[DFT-PBE] Zr2WMoAl12 in Pmmm (remark: doubtful: it includes the strain energy of another functional's geometry): formation energy = -0.3 eV/atom
[DFT-PBE] Ti5CP4 in C2/m, neutral P vacancy (site 1 of 2), 30-atom cell, from the pure elements (remark: doubtful: it includes the strain energy of another functional's geometry): formation energy = 1.5 eV
[DFT-PBE] Pt5SbSi in P4/mmm: density of states within about 0.4 eV of the Fermi level = 0.407 states/eV per atom
[DFT-PBEsol] monoclinic Sr3Ge2As4 in P21/c: formation energy = -0.8 eV/atom
[vdW-DF-cx] hexagonal-diamond Ge in P63/mmc, (0001)-oriented surface, film thickness: 13.2 Å, termination: H: ionization energy = 4.3 eV
[DFT-PBE] monoclinic Ir4Ni4Ge3Si5 in Pm: density of states within about 0.4 eV of the Fermi level = 0.335 states/eV per atom
[SevenNet-l3i5 (machine-learned potential)] cubic MgO in Fm-3m, Sb-for-Mg substitution (Sb(Mg)), 1/16 substitution: substitution energy = 7.9 eV
[DFT-PBEsol] orthorhombic MgSiP2 in Pna21, (010)-oriented surface, 8.1 Å thick film: calculated smallest direct gap = 1.621 eV; vs experimental value: bulk MgSiP2 (chalcopyrite, I-42d): band gap 2.34 eV (UV-vis-NIR transmittance)